Benchmark for perovskite TbRhO3

Volume. Calculations give 11.47 Å³/atom with DFT (r2SCAN), 11.47 Å³/atom with r2SCAN+U and 11.35 Å³/atom with r2SCAN+rVV10. Experiment gives 11.51 Å³/atom (294 K, diffraction).